According to r²SCAN+rVV10, La3NTe in Cmcm has a max. atomic moment of 0.09 μ_B, a magnetisation μ0M of 0.00 T and an absolute value of the spin polarization at EF of 0.00 %. At the r²SCAN+rVV10 level, TaHfTe in P4/nmm, #129 shows a magnetic moment of 0.00 μB/atom. According to r²SCAN+rVV10, Cu2HfI6 in P-1 has a shear elastic modulus of 8 GPa and a Young's modulus E of 21 GPa. According to r2SCAN, Lu2BaS4 in Pnma, #62 has a magnetic moment of 0.00 μB/atom. According to r²SCANh, CdHg3S4 in I-42m, #121 has an average volume per atom of 25.7 Å^3/atom. As measured, SnMnRu2 (Fm-3m) has an ordered moment of 3.4 μB (for Mn, 15 K, neutron powder diffraction). At the r2SCAN level, SnMnRu2 in Fm-3m, #225 shows a max. atomic moment of 3.63 μ_B, a magnetisation μ0M of 0.00 T, an absolute value of the spin polarization at EF of 0.00 % and a ferromagnetic stabilization energy relative to the lowest competing magnetic order of -108 meV per magnetic atom. In the lab, InCuSeS (alloy, I-42d) shows a band gap of 1.2 eV. At the HSE06 level, InCuSeS in I212121, #24 shows a calculated smallest direct gap of 1.07 eV, a density of 5.19 g/cm^3 and an energy relative to competing phases of 6 meV/atom. At the HSE06 level, CdAl4O7 in C2/c shows a calculated E_gap of 4.92 eV.